1. Ti$_{2}$Ni (111) surface [#225], 10.0 Å thin film: PBEsol work function 3.0 eV
2. B33 NiZr (001) surface [#63], 8.1 Å thin film: PBE work function 3.9 eV
3. CdAg$_{3}$ (0001) surface [#194], 7.2 Å thin film: RPBE work function 4.2 eV
4. VNbS4 [Cmmm], (010) surface, 8.3 Å film: PBE work function 5.4 eV
5. BaZrO2 [R3m], (11-20) surface, 7.5 Å film: PBEsol work function 2.3 eV
6. Ca$_{5}$Sr (100) surface [#12], 6.5 Å thin film: PBEsol work function 1.5 eV
7. ZrTiSe3Te [Pm], sheet, 1 layer: PBE+D3(BJ) (remark: doubtful) work function 5.0 eV
8. beta-brass (ZnCu), (110) face, 10.5 Å thin film: PBE work function 4.6 eV
9. ZrN (11$\bar{2}$0) surface [#194], 11.1 Å thin film: PBEsol work function 3.7 eV; vs experiment: ZrN (Fm-3m): work function = 3.9 eV
10. Al$_{5}$NiCo (010) surface [#8], 4.2 Å thin film: r²SCAN work function 4.3 eV
11. TiPdGe [P-62m], (10-10) surface, 7.6 Å film: optB88-vdW work function 4.4 eV
12. cubic BiNa$_{3}$ (110) surface, 10.8 Å thin film: PBEsol work function 3.3 eV
13. MnFe$_{2}$ (001) surface [#139], 10.6 Å thin film: PBEsol (remark: doubtful) work function 4.8 eV
14. ordered TaAs$_{0.5}$P$_{0.5}$ (11$\bar{2}$0) surface [#187], 5.0 Å thin film: PBEsol work function 4.5 eV
15. NiCoFe$_{2}$ (010) surface [#8], 5.0 Å thin film: r²SCAN+rVV10 work function 4.3 eV
16. PdHfSi (001) surface [#62], 7.6 Å thin film: PBE work function 3.9 eV
17. ordered Zr$_{0.5}$Ti$_{0.5}$Si, thin film exposing the (100) face, approximately 8 Å thick, indexed in the ordered unit cell, with Ta on the outermost Ti sites: r²SCAN work function 3.9 eV
18. Al$_{3}$Co$_{3}$Ti$_{2}$ (11$\bar{2}$0) surface [#160], 6.9 Å thin film: PBEsol work function 3.9 eV
19. ordered Ta$_{0.5}$Nb$_{0.5}$Ru (110) surface [#123], 10.7 Å thin film: r²SCAN work function 4.6 eV
20. WTaGe$_{2}$Si$_{2}$, thin film exposing the (100) face, approximately 8 Å thick, indexed in the ordered unit cell, with C on the outermost Ge sites: PBE work function 4.5 eV
21. ZrSi2-type HfGe$_{2}$ (001) surface, 5.6 Å thin film: vdW-DF work function 4.1 eV
22. ordered Hf$_{0.5}$Zr$_{0.5}$N (010) surface [#12], 7.9 Å thin film: r²SCAN work function 4.0 eV
23. SrAl4 [I4/mmm], (100) surface, 13.2 Å film: PBEsol work function 3.7 eV; vs experiment: SrAl4 (body-centred tetragonal, I4/mmm): work function = 3.05 eV (film, (001) face, UPS secondary electron cutoff)
24. rutile VO$_{2}$ (001) surface, 4.3 Å thin film: PBE work function 5.0 eV; vs experiment: VO2 (P21/c): work function = 4.81 eV
25. ordered PtCd$_{0.5}$Zn$_{0.5}$, thin film exposing the (110) face, around 8 Å in thickness: PBEsol work function 4.7 eV
26. PtCoSi$_{4}$ (101) surface [#123], 6.4 Å thin film: PBEsol work function 4.9 eV
27. CuPt [P4/mmm], (110) surface, 3.9 Å film: LDA work function 5.7 eV
28. fcc Ti (111) surface, 9.5 Å thin film: PBEsol work function 4.6 eV; vs experiment: Ti (P63/mmc): work function = 4.33 eV
29. trigonal Te (10$\bar{1}$1) surface, 18.9 Å thin film: PBEsol (remark: doubtful: the cells may differ in a second way, such as a distortion that only some of them made, so their differences needn't come from the stated change) work function 4.7 eV; vs experiment: Te (P3121): work function = 4.95 eV
30. SnHfSe$_{4}$, two-dimensional crystal: PBEsol work function 5.8 eV
31. MoFeSi$_{2}$ (001) surface [#4], 14.0 Å thin film: PBEsol work function 3.9 eV
32. TiHfGe$_{2}$Si$_{2}$ (110) surface [#22], 6.5 Å thin film: PBEsol work function 4.6 eV